C6H8K2O8 (P21/c): theory against experiment

Volume: calculated: r²SCAN+rVV10 9.36 Å³/atom | measured: 9.80 Å³/atom (297 K, diffraction)